Hg6Tl (space group P4/mmm) by the RPA on the volume (on r²SCAN's orbitals) → equilibrium volume V0 within the random phase approximation (RPA) 28.50 Å^3/atom
chalcopyrite CdSnSb2 by the RPA on the volume (on r²SCAN's orbitals) → equilibrium volume V0 within the random phase approximation (RPA) 33.79 Å^3/atom
Sc3SnB (space group Pm-3m, No. 221) by the RPA on the volume (on r²SCAN's orbitals) → equilibrium volume V0 within the random phase approximation (RPA) 19.84 Å^3/atom [experiment: volume = 19.10 Å³/atom (diffraction)]